## C10H8N4I4 in P-1
HSE06 results
theoretical energy gap: 1.99 eV

## LaAuTeS in R-3m
HSE06 results
theoretical energy gap: 0.20 eV

## NpZr3N6 in R-3
HSE06 results
theoretical energy gap: 2.28 eV

## BaHgSnS4 in Ama2
GW (G₀W₀@r2SCAN) results
theoretical energy gap: 3.22 eV
measured: band gap 2.77 eV (powder)